Simulation summary

Calculations on Ag₈Cd₄MnSn₃Se₁₂S₄ (Cm) with r2SCAN+rVV10 yield a magnetic moment per atom of 0.09 Bohr magnetons per atom. Calculations on the potassium vanadium oxide K₃VO₄ (I4̄2m) with HSE06 yield a V/N of 20.3 Å3/atom. In the lab, it shows a volume of 17.82 Å³/atom (diffraction). Calculations on pyrochlore Lu₂V₂O₇ with r2SCAN+U+rVV10 yield a modulus of rigidity (G) of 103 GPa and an E-modulus of 269 GPa. With r2SCAN, we obtain for the lithium copper phosphide LiCu₂P₂ (I4/mmm) a V/N of 14.1 Å3/atom. Experiment gives LiCu2P2 (I4/mmm) a volume of 14.43 Å³/atom (diffraction). With rev-vdW-DF2, we obtain for the tantalum telluride Ta₅Te₂ (I4/mmm) an enthalpy of formation of -0.17 eV/atom. With r2SCAN, we obtain for a (113)-oriented surface of Fe₇Co₄Ga intermetallic (P4/mmm) an E_surf of 2.53 J m-2. Calculations on ordered Sc₀.₅Al₀.₅N (Pmc2₁) with r2SCAN yield a V/N of 12.1 Å3/atom. With HSE06+D3, we obtain for SbSiTe₃ (R3̄) an enthalpy of formation of -0.12 eV/atom. With HSE06, we obtain for the dysprosium molybdenum oxide Dy₆MoO₁₂ (R3̄) (remark: 4f moments left out) a magnetic moment per atom of 0.00 Bohr magnetons per atom. Calculations on AgAl₃As₂Te₂ (P4̄m2) with HSE06 yield a calculated minimum direct band gap of 1.63 eV. Calculations on the (112) surface of ZrTa2B4 (Immm) with r2SCAN (remark: on (112), with the saddle 0.76 eV below the gas) yield a r²SCAN barrier height Eb for dissociative chemisorption of gaseous H₂O of 0.00 eV. Calculations on hydrogen at an interstitial site in magnesium boride MgB₇ (Imma) with r2SCAN, against HSE06's band edges yield a donor depth below Ec of 0.15 eV, an ionization energy of the deepest defect level, measured from the nearer band edge of 0.15 eV, an energy of the defect's acceptor level (E_VBM = 0) of 2.01 eV and a ΔE_form(H_i, q = +1) at the VBM of -0.13 eV. With RPBE, we obtain for a (001)-oriented surface of copper tin arsenide CuSn₂As₃ (Cc) an E_surf of 0.45 J m-2. With r2SCAN+rVV10, we obtain for the zinc gallium titanium nitride ZnGa₂TiN₄ (I4̄2m) a modulus of rigidity (G) of 82 GPa and an E-modulus of 214 GPa. With r2SCAN+rVV10, we obtain for the copper gold aluminum telluride Cu₃AuAl₄Te₈ (P1) a bulk modulus B0 of 59 GPa. With PBEsol, we obtain for the (111) surface of MgNi3C (Pm-3m) (no spin) an E_surf of 1.94 J m-2. With r2SCAN, we obtain for a (0001)-oriented surface of bismuth indium selenide Bi₄InSe₇ (P3̄m1) an adsorption energy of intact NH₃ (r²SCAN) of -0.07 eV. Calculations on a (11̄2)-oriented surface of scandium zirconium nitride Sc₃Zr₄N₈ (P1̄) with r2SCAN yield a work function Φ of 2.71 eV. With r2SCAN+rVV10, we obtain for wurtz-stannite AgCd₂GaS₄ a CB to CB+1 separation ΔE at the CBM k-point of 1.48 eV, a minimum VB1–VB2 splitting over states near the VBM of 0.02 eV, a hole effective mass in the lightest direction of 0.57 m0, a hole effective mass in the heaviest direction of 2.08 m0, a splitting between the spin-up and spin-down valence band maxima of 0.00 eV and a splitting between the top two valence bands at the VBM of 0.10 eV. With r2SCAN, we obtain for anti-rutile Ti₂N a density of 4.95 g/cm3, a decomposition energy (negative if stable) of -53 meV atom⁻¹, an E_coh per atom of 6.17 eV/atom and a DOS(EF) of 0.45 per eV per atom. As measured, it has a density of 4.91 g/cm³ (X-ray density). Calculations on the calcium tantalum molybdenum oxide Ca₂TaMoO₆ (P2₁/c) (ion: Cu, by: interstitial, directions: 1) with a search for hops corrected in HSE06 (with a learned potential, which alone relaxed some or all structures) yield a copper interstitial migration energy along the most favorable pathway (HSE06) of 0.581 eV. Calculations on a (101)-oriented surface of copper titanium telluride Cu₄TiTe₄ (I4̄2m) with r2SCAN (remark: may be polar) yield an E_surf of 0.52 J m-2. With r2SCAN+U+rVV10, we obtain for the bismuth gallium oxide BiGaO₃ (Pnma) a calculated minimum direct band gap of 3.58 eV. With r2SCAN+rVV10, we obtain for Ba2Bi2O5 (P21/c) a depth of the in-gap state of the self-trapped hole of 1.02 eV and a hole self-trapping energy of 0.304 eV. With r2SCAN, we obtain for CaNiAl₄ intermetallic (Cmcm) a net transport spin polarization along the majority-spin direction of 0.00 %, a ħω_p (minimum over directions) of 3.84 eV, an ωp (maximum over directions) of 6.22 eV, a resistivity–mean free path product of 14.8 10⁻¹⁶ Ω m², a best-axis ρλ product of 10.6 10⁻¹⁶ Ω m² and a highest ρλ among the transport axes of 23.7 10⁻¹⁶ Ω m². With r2SCAN, we obtain for the samarium nickel antimonide SmNiSb₂ (P4/nmm) a V/N of 23.0 Å3/atom. Calculations on a (0001)-oriented surface of hafnium zirconium carbide Hf₂ZrC₂ (R3̄m) with the study of adsorption in HSE06+D4 (starting from r2SCAN's structures) yield a HSE06-D4 adsorption energy of CO of -3.00 eV. Calculations on GeAs₄S₈ (F4̄3m) with r2SCAN+rVV10 yield a calculated band gap of 1.01 eV. Calculations on Mg₅₆SnSi₇N₄₈ (F222) with r2SCAN yield a magnetic moment per atom of 0.00 Bohr magnetons per atom. With the study of adsorption in HSE06+D4 (starting from r2SCAN's structures), we obtain for the (001) surface of D022 TiAl3 (I4/mmm) an adsorption energy of hydrogen from HSE06 with the D4 dispersion correction of -0.97 eV. Calculations on Gd₅Ni₂Bi intermetallic (I4/mcm) with r2SCAN yield a highest magnetic moment on any atom of 7.39 μ_B, a saturation magnetization of 2.21 T, an abs(P(EF)) of 39 % and an E(lowest non-FM order) − E(FM) of 28 meV per magnetic atom. With GW (G0W0@HSE06), we obtain for NOF (P2₁2₁2₁) (start: HSE06) a calculated band gap of 8.22 eV.